Rb10O3Br4 (space group I4/mmm, tetragonal) / HSE06 / calculated direct band gap 1.68 eV
LaRuSi(001) slab (space group P4/nmm, tetragonal) / RPBE / RPBE-calculated hydrogen adsorption energy ΔE_H* -0.12 eV
Li8Mn4O11 (space group P1) / r2SCAN / magnetization M 0.0 μB/atom
Ga8BiAs7(331) slab (space group F-43m, cubic) / r2SCAN+rVV10 / E_surf 0.9 J/m^2
GdCo4B (space group P6/mmm, hexagonal) / r2SCAN / site magnetic moment (max.) 7.23 Bohr magnetons / spontaneous magnetization 0.40 T / magnitude of the spin polarization at the Fermi level 32 % / magnetic energy difference ΔE = E_other − EFM (lowest-energy other order) -49 meV per magnetic atom [measured: saturation moment per atom = 0.5417 μB (polycrystal, magnetization)]
RhCu3(001) slab (space group I4/mmm, tetragonal) / r2SCAN / E_surf 2.0 J/m^2
CsCl-type CsF (space group Pm-3m), (211) surface / r2SCAN / ionization potential (IP) 5.4 eV
Rb2AgIn7 (space group P4mm, tetragonal) / r2SCAN / B0 31 GPa
TiTaC2 (space group P4/mmm), dilute F solute / r2SCAN / solution energy of F on the C site -3.73 eV / heat of solution of fluorine on the carbon sublattice at the solubility limit 0.70 eV / change in supercell volume on replacing one carbon atom with fluorine 4.1 Å^3
ErMo2Al4 (space group I4/mmm, tetragonal) / r2SCAN / modulus of rigidity 94 GPa / elastic modulus 232 GPa
YRh3P2(11-3) slab (space group C2/m, monoclinic) / r2SCAN / E_surf 1.5 J/m^2
KNd2CuS4 (space group Cmcm) / HSE06 / V/N 25 Å³ per atom [measured: volume = 24.27 Å³/atom (diffraction)]